First-principles data

Measurements on PtHg2 (P4/mmm) find a formation enthalpy of -44.4 kJ/mol, or -0.1534 eV/atom (quoted). At the DFT (LDA) level, PtHg2 (No. 123) shows a ΔEf of -0.14 eV per atom. At the revPBE level, NaNSiO (No. 160) shows a ΔEf of -0.46 eV per atom. At the DFT-PBEsol level, Al2TaRu3 (No. 123) shows a ρ_calc of 10.62 g cm⁻³, a mean nearest-neighbour distance of 2.619 Å, a cell parameter a of 3.060 Å, a c of 8.992 Å and a mean bond length between the Al site and its 8 nearest neighbours of 2.621 Å. According to DFT-PBEsol, TiVC2 (No. 123) has a Debye characteristic temperature from elastic data of 984.2 K.